First-principles data

| Crystal | Symmetry | Case | Theory | Remark | Result | experiment |
|---|---|---|---|---|---|---|
| Sc8C3N | R-3m | point defect V_{N}[0], 48-atom cell, chemical potentials of the pure elements | r2SCAN+D3(BJ)-ATM | - | formation energy E_f 4.70 eV | - |
| TiAl2 | Pmmn | point defect V_{Ti}[0], 24-atom simulation cell, Al-rich chemical potentials | MACE-MPA-0 (machine-learned potential) | - | formation energy E_f 1.55 eV | - |
| CsMgI3 (cesium magnesium iodide) | P63/mmc | (10-10) face, film thickness 21.1 Å | sX-LDA | - | theoretical E_gap 3.72 eV | bulk CsMgI3 (CsNiCl3 type, P63/mmc): band gap 4.8 eV (approximate value) |
| BaGe6 | P21/m | point defect Cs_{Ba}, substituted fraction x = 1/4 | DFT (r2SCAN) | - | density of states N(E) averaged over approximately EF ± 0.4 eV 0.299 states/eV per atom | - |
| InAl3B2As6 | P1 | point defect Pb_{Al} (site 2 of 3), substituted fraction x = 1/6 | hybrid DFT (HSE06) | - | theoretical HOMO-LUMO gap 0.000 eV | - |
| beta-InSe | P63/mmc | Ti substituting for Se, 1 in 16 | r2SCAN0 | - | theoretical widest DOS gap near the Fermi level EF 1.299 eV; theoretical HOMO-LUMO gap 1.299 eV | undoped InSe (P63/mmc): band gap 1.34 eV (12 K, photoluminescence) |
| Ti2TaCo3 | Imma | - | DFT (r2SCAN) | - | density of states N(E) averaged over approximately EF ± 0.4 eV 0.771 states/eV per atom | - |
| V3Mo2Cr4 (10-10) | P-3m1 | film thickness 3.6 Å | MACE-MPA-0 (machine-learned potential) | - | surface energy 2.90 J m⁻² | - |
| NbRu3Si2 | P4/mmm | point defect V_{Ru}[0] (14-fold site), 24-atom cell, chemical potentials of the pure elements | DFT (r2SCAN) | - | formation energy E_f 1.92 eV | - |
| Ti4In5AgAl6 | Fmmm | - | MACE-MPA-0 (machine-learned potential) | - | heat of formation -0.16 eV atom⁻¹ | - |
| Zr8Sn2C4SbAs | Imm2 | - | DFT (r2SCAN) | - | As–neighbour distance averaged over the 12 closest atoms 3.138 Å | - |
| CsCrSe2 | R-3m | point defect Sb_{Se}, substituted fraction x = 1/14 | DFT (PBEsol) | - | energy of substitution 2.20 eV | - |
| NaLi3Mn2Br4Cl4 | Pm | - | DFT (r2SCAN) | doubtful | electron effective mass 1.86 m₀ | - |
| Nb2VAu2 | I4/mmm | neutral vanadium antisite on the Au site, cell size N_atoms = 25 | DFT (r2SCAN) | - | average outward breathing displacement of the defect's nearest neighbours -0.031 Å; maximum host-atom displacement 0.095 Å | - |
| Ru4Zn2GaGe | P4/mmm | Si substituting for Ge, 1 in 4 | rev-vdW-DF2 | - | density of states N(E) averaged over approximately EF ± 0.4 eV 0.991 states/eV per atom | - |
| Ir3RhAl4 | I4/mmm | (100) surface, 10.6 Å film | SCAN+rVV10 | doubtful | density of states N(E) averaged over approximately EF ± 0.2 eV 0.292 states/eV per atom | - |
| Ta4MoSSe9 | R3m | point defect S_{Se}[0] (site 2 of 9), cell size N_atoms = 45 | r2SCAN+D3(BJ) | - | density of states N(E) averaged over approximately EF ± 0.4 eV 0.521 states/eV per atom | - |
| Ba2AgGa3 | Fmmm | Hf substituting for Ba (next to 2 Ag and 10 Ga), 1 in 8 | r2SCAN+SOC | - | density of states N(E) averaged over approximately EF ± 0.4 eV 0.464 states/eV per atom | - |
| PdAu7 | Fm-3m | point defect Cd_{Pd}, substituted fraction x = 1/4 | DFT (PBEsol) | - | energy of substitution -0.05 eV | - |
| ordered ZrSe0.5Te1.5 | P-3m1 | nanosheet, 2-layer-thick film | HISS | doubtful | theoretical minimum direct band gap 0.207 eV | - |
| ZrF4 (zirconium tetrafluoride) | - | point defect V_{Zr}[0] in a sheet, cell size N_atoms = 40 | DFT (PBEsol) | - | E_vac − E_VBM 9.46 eV | - |
| MgSbSe2I (100) | C2/m | film thickness 19.8 Å | rSCAN | doubtful: it includes the strain energy of another functional's geometry | surface energy 0.17 J m⁻² | - |
| ScIrCoIn (110) | F-43m | film thickness 6.7 Å | hybrid DFT (HSE06) | - | work function 4.04 eV | - |
| TaV5N10 | Cm | - | DFT (PBEsol) | doubtful: the cell and its end members may not have kept one structure | ΔH_mix relative to Ta3N5 (Cmcm) and V3N5 (Cmcm) 28.69 meV atom⁻¹ | - |
| NaBa2RuO6 | - | (110)-oriented film, approximately 12 Å thick, with S on the outermost O sites | hybrid DFT (HSE06) | - | total magnetic moment per atom 0.20 μB per atom | - |
| RbLiSnCl6 (11-20) | P312 | film thickness 13.0 Å | PBEsol+D3(BJ) | - | theoretical minimum direct band gap 1.124 eV | - |
| Ti4Ru5Si | P4/mmm | neutral Ti-on-Ru antisite (site 1 of 3), 40-atom cell | DFT (r2SCAN) | - | average outward breathing displacement of the defect's nearest neighbours 0.029 Å; maximum host-atom displacement 0.030 Å | - |
| Ti3Ga | Pmmn | (100) surface, 6.9 Å film | MS-B86bl | - | work function 4.18 eV | - |
| UOSe (uranium oxyselenide) | P4/nmm | point defect Li_{i}[0], 24-atom cell, chemical potentials of the pure elements | SevenNet-0 (machine-learned potential) | - | formation energy E_f 0.16 eV | - |
| LaPtSi2 | C2/c | - | HISS | - | density of states N(E) averaged over approximately EF ± 0.4 eV 0.286 states/eV per atom | - |
| ScZn2Ga2 (100) | I4/mmm | film thickness 5.9 Å | WC | doubtful | density of states N(E) averaged over approximately EF ± 0.2 eV 0.904 states/eV per atom | - |
| Sb2SSeTe | C2/m | nanosheet, 3-layer-thick film | TM | doubtful: the gap is so narrow that the bands may be crossed or inverted | theoretical E_gap 0.14 eV | - |